Compound; Space group; Case; Theory; Remark; Result
ZrSc₂SiP₂S₁₂; P1̄; -; r2SCAN+rVV10; -; volume 22.1 Å³ per atom
Ga₂SrGeN₄; Cc; -; r²SCAN; -; volume 13.0 Å³ per atom
ZnSi₂Bi₂; P1̄; -; r2SCAN+rVV10; -; "density 7.09 g/cm³; energy above competing phases 69 meV/atom; cohesive energy 3.21 eV/atom; states at Fermi level 0.15 per eV per atom"
Os₈NbTa; C2; compare: mixture; LDA against the same mixture relaxed again; -; energy in LDA above the mixture of its competing phases 3 meV per atom
CuRhS2; P3m1; -; HSE06; -; theoretical band gap 0.91 eV
Zn₃CuTi₂(213̄0); P6₃/mmc; -; r²SCAN; -; work function 4.15 eV
Fe₁₃Si₂; P1̄; -; a Pourbaix diagram (r2SCAN, with tabulated energies of ions and oxides); -; "largest share of its atoms other than O and H that dissolve or leave as gas at pH 0 from −0.2 to 0.2 V 100 %; volume of the solids with oxygen that it turns into where it is least stable at pH 0 from −0.2 to 0.2 V, over its own 0.00; largest driving force to decompose in water at pH 0 from −0.2 to 0.2 V 2 eV per atom"
Sc₂CaS₄; Cmcm; -; r²SCAN; -; "shear modulus 42.8 GPa; Young's modulus 109 GPa"
PdSiTeO₆; P312; -; r²SCAN; -; volume 10.9 Å³ per atom
NiAg₄Te₄; P1̄; -; r2SCAN+rVV10; -; "density 8.06 g/cm³; energy above competing phases 39 meV/atom; cohesive energy 3.16 eV/atom; states at Fermi level 0.23 per eV per atom"
AlMg₃Ca₆(0 1 0); P2₁/m; -; r²SCAN; -; work function 3.20 eV
KSbTeO₆; P312; -; r2SCAN+rVV10; -; bulk modulus 62 GPa
Sr₂Ge₂Si; P2₁/m; -; r²SCAN; -; net magnetic moment 0.00 μB per atom
Cu₂NiW; P3̄; -; r²SCAN; the magnetic order is undecided; "largest atomic moment 0.48 μB; magnetisation 0.01 T; size of the spin polarisation at Fermi level 2 %; lead of parallel spins over the best other order -2 meV per magnetic atom"
Ti4Fe3CoSb4; P-43m; -; r²SCAN; -; formation energy -0.42 eV per atom
VZn₃O₅; Cmcm; -; r2SCAN+U; -; formation energy -1.73 eV per atom